According to DFT-HSE06, a sheet of WSSe (+0.75% uniaxial strain along a shortest lattice vector) (remark: doubtful) has an electron affinity of 3.15 eV.
At the DFT-HSE06 level, Pb3ZrTi2O9 (P4mm) (+2% biaxial strain in (001), no Poisson relaxation) shows a calculated smallest direct gap of 3.358 eV.
At the revPBE level, open-framework Si (Si24) (remark: doubtful: it includes the strain energy of another functional's geometry) shows an energy relative to the diamond structure of 84.61 meV/atom.
At the DFT-PBEsol level, BaSrTi2O6 (R3m) ((0001) in-plane biaxial strain of +2%) shows a strain normal to the (0001) plane of -0.790 %.
At the DFT-r2SCAN level, B2 ScCd (remark: without LO-TO splitting) shows a highest zone-center phonon of 175 cm⁻¹.
According to DFT-PBE, AgAl (R-3m) has a density of states within about 0.2 eV of the Fermi level of 0.346 states/eV per atom.
Measurements on GeO2 (P42/mnm) find a band gap of 4.68 eV (rutile, 10 K, optical absorption). According to HSEsol, rutile GeO2 has a calculated band gap of 3.21 eV.
According to DFT-PBEsol, Ge2Sb2SeTe4 (Cm) ((010) in-plane biaxial strain of -3%) (remark: doubtful) has an energy relative to the unstrained cell of 16.86 meV/atom.
In experiments on YMn6Sn6 (P6/mmm), the ordered moment is 2.25 μB (for Mn, 2 K, neutron diffraction). At the DFT-PBE level, YMn6Sn6 (P6/mmm) shows a density of states within about 0.4 eV of the Fermi level of 0.588 states/eV per atom, a spin polarisation near the Fermi level of -17.28 % and a largest spin moment on one atom of 2.353 μB.
At the DFT-PBE level, Cs2KInI6 (Fm-3m) ((001) in-plane biaxial strain of +1.2%) shows an energy relative to the unstrained cell of 1.496 meV/atom and a mean in-plane stress, positive in tension of 0.403 GPa.
At the DFT-PBEsol level, ordered Zr0.5Ti0.5O2 (Pmn2_1) (strained +6.75% in shear between [100] and [010]) shows a mean distance to the nearest neighbour of 1.884 Å, a shortest distance from O to its first shell of neighbours of 1.791 Å and a longest distance from O to its first shell of neighbours of 2.111 Å.
At the DFT-PBEsol level, TaVO4 (P2_1/c) shows a volume of 10.9 Å³ per atom.
In experiments on CsCl (Pm-3m), the highest zone-centre phonon is 101 cm⁻¹ (film, far-infrared transmission). At the PET-MAD-S 1.6+D3(BJ) (machine-learned potential) level, NaCl-type CsCl (at a pressure of 2 GPa) (remark: without LO-TO splitting) shows a highest zone-center phonon of 135 cm⁻¹.
According to MACE-MPA-0+D3(BJ) (machine-learned potential), half-Heusler LuNiBi (F-43m) (-1% biaxial strain in the (001) plane) (remark: without LO-TO splitting) has a highest zone-center phonon of 174 cm⁻¹.
At the GLLB-SC level, ordered In0.25Al0.75As (P-43m) (uniaxial strain ∥ [001]: +2.25%, transverse dimensions constant) shows an electron effective mass of 0.11 electron masses.
At the DFT-PBE level, AgLiClBr (P3m1) ((10-10) in-plane biaxial strain of +3%) shows an energy relative to the unstrained cell of 3.822 meV/atom and a mean in-plane stress, positive in tension of 0.866 GPa.
According to DFT-r2SCAN, ZrMoCSi (R3m) has a volume of 14.5 Å³ per atom.
At the DFT-r2SCAN level, D022 TiAl3 (I4/mmm) (-0.8% uniaxial strain along [110]) shows a volume of 15.5 Å³ per atom.
At the RPBE level, Pb2ZrTiO6 (Pmm2) (remark: doubtful: it relaxed to a cell whose proportions differ from the given one's by over 8%) shows a hole mass (harmonic mean over directions) of 0.648 m_e.
At the DFT (LDA) level, Pb2HfTiO6 (P4/mmm) (remark: doubtful: it includes the strain energy of another functional's geometry) shows a formation energy of -2.76 eV per atom.
At the MACE-MPA-0 (machine-learned potential) level, TiO2 (P3_121) (+1.6% strain applied along the [1-100] axis) shows an energy relative to the unstrained cell of 0.628 meV/atom and a uniaxial stress, positive in tension of 0.639 GPa.
In the lab, CrSb (P63/mmc) shows a volume of 19.88 Å³/atom (diffraction). According to MACE-MPA-0 (machine-learned potential), NiAs-type CrSb has a volume of 21.2 Å³ per atom.
Measurements on Ta (Im-3m) find a volume of 18.01 Å³/atom (diffraction). According to DFT-PBE, body-centered cubic Ta has a volume of 18.3 Å³ per atom.
At the DFT-PBE level, Li3AlAs2Mo2O14 (P-1) (uniaxial strain ∥ [001]: +2.4%, transverse dimensions constant) shows a mean distance to the nearest neighbour of 1.803 Å, a shortest distance from Li to its first shell of neighbours of 2.079 Å and a longest distance from Li to its first shell of neighbours of 2.441 Å.
According to WC, Pb3TiZr2O9 (Cmmm) has a formation energy of -2.54 eV per atom.
At the DFT-PBE level, Ag6SnBi (Pmm2) shows a density of 9.983 g/cm³, a mean distance to the nearest neighbour of 2.974 Å, a lattice constant a of 4.854 Å, a lattice constant b of 6.183 Å, a lattice constant c of 5.404 Å and a mean distance from the Sn site to its 12 nearest neighbours of 3.052 Å.
At the DFT-PBE level, ordered AlP0.4As0.6 (R3m) shows a volume of 22.4 Å³ per atom.
According to MEAM (force field), MnCoFe6 (Pmm2) (at a pressure of 12 GPa) has a volume of 11.1 Å³ per atom.
At the r2SCAN+D3(BJ) level, SnCdO2 (P4mm) shows a hole mass (harmonic mean over directions) of 0.778 m_e.
According to PET-OMat-S (machine-learned potential), CeLiBi (F-43m) has a longitudinal speed of sound in a polycrystal of 3.234 km/s, a transverse speed of sound in a polycrystal of 1.734 km/s and an elastic Debye temperature of 191.9 K.
At the DFT-PBEsol level, CdZn2O3 (Imm2) ((001) in-plane biaxial strain of +3%) shows a lattice constant a of 3.411 Å, a lattice constant b of 10.35 Å, a lattice constant c of 4.500 Å, a density of 6.088 g/cm³, a mean distance to the nearest neighbour of 2.014 Å and a shortest distance from Zn to its first shell of neighbours of 1.976 Å.
In experiments on NbS2 (3-layer polytype, R3m), the highest zone-centre phonon is 450 cm⁻¹ (Raman spectroscopy). At the r2SCAN+rVV10 level, 1T-NbS2 (P-3m1) (remark: without LO-TO splitting) shows a highest zone-center phonon of 400 cm⁻¹.